Computed values

| Compound | Space group | Theory | Volume [Å³ per atom] | experiment |
|---|---|---|---|---|
| Zr3Mn2 | I4/mmm, no. 139 | r2SCAN | 20 | - |
| Ni2Si3 | P-3m1, no. 164 | LDA | 12 | - |
| wurtzite MgS | - | r2SCAN+rVV10 | 22 | MgS (Fm-3m): volume = 17.61 Å³/atom (diffraction) |
| CrFeNi2 | Pmma, no. 51 | r2SCAN | 11 | - |